DFT results

At the HSE06 level, orthorhombic CrNbO₄ (Cmmm, No. 65) (under uniaxial strain of +1.5% in the [010] direction) shows a net moment of 0.50 μB per atom.
According to AM05, rhombohedral BBr₂O₃RbZn₂ (R32, No. 155) has a hole mass (harmonic mean over directions) of 1.998 m_e.
At the MACE-MPA-0 (machine-learned potential) level, rhombohedral BaO₃Ti shows a volume of 13.5 Å³ per atom. Experiment gives it a volume of 12.85 Å³/atom (diffraction).
At the PBEsol level, rhombohedral Cu₂GeO₆Sn (R3, No. 146) shows a shear modulus (Hill average) of 61.43 GPa, a Young's modulus (Hill average) of 166.7 GPa, an elastic constant C11 of 301.7 GPa, an elastic constant C12 of 169.7 GPa, an elastic constant C13 of 135.1 GPa and an elastic constant C33 of 268.8 GPa.